How well do first-principles methods describe CuSeO3 (P-1)?

### Volume
| source | value | notes |
|---|---|---|
| DFT (r2SCAN) | 13.54 Å³/atom | calculated |
| r2SCAN+U | 13.55 Å³/atom | calculated |
| lab | 13.20 Å³/atom | diffraction |